First-principles data

cubic Cu1 Pt7 (Fm3̄m, no. 225), Cd dopant on a Cu site, 1 out of 4 by optB88-vdW (remark: doubtful: it includes the strain energy of another functional's geometry) -> substitution energy -0.5 eV
tetragonal Ge1 La8 Se7 (I4/mmm, no. 139) by PBEsol -> density of states within about 0.4 eV of the Fermi level 0.539 states/eV per atom
La2 Se5 Sn1, (100) slab, around 12 Å in thickness, indices relative to the ordered structure's axes, outermost Se exchanged for S by HSE06 -> density of states within about 0.2 eV of the Fermi level 0.097 states/eV per atom
orthorhombic Ga1 Si2 Y2 (Immm, no. 71) by PBEsol -> volume 20 Å³ per atom
tetragonal Al3 Mn1 Rh2 (P4/mmm, no. 123) by PBEsol -> transverse speed of sound in a polycrystal 3.753 km/s, elastic Debye temperature 530.3 K
tetragonal Ga1 Ge1 Nb4(101) surface (P4/mcc, no. 124), 8.0 Å thick layer by PBEsol -> work function 4.0 eV
YP5 (P21/m), (001) surface, 15.5 Å film by GAM -> surface energy 1.5 J/m²
hexagonal C1 Sn3 Zr5 (P6₃/mcm, no. 193), Pb dopant on a Sn site, 1 out of 12 by HSEsol -> density of states within about 0.4 eV of the Fermi level 0.438 states/eV per atom
rosiaite (lead metaantimonate) by DD-r2SCANH -> calculated band gap 4.1 eV [expt.: band gap 3.54 eV (powder, UV-vis diffuse reflectance)]
hexagonal As1 Ba1 Cu1 (P6₃/mmc, no. 194), neutral interstitial Cu, 24-atom supercell by r2SCAN -> density of states within about 0.4 eV of the Fermi level 0.255 states/eV per atom
orthorhombic Ag5 Ni1 Pt3 (Imm2, no. 44) by r2SCAN -> energy of formation 0.0 eV per atom
PtAuAg2 (P-6m2), (11-20) surface, 7.0 Å film by r2SCAN -> mean distance to the nearest neighbour 2.731 Å, distance between the film's outermost nuclei 5.739 Å, shortest distance between two atoms 2.550 Å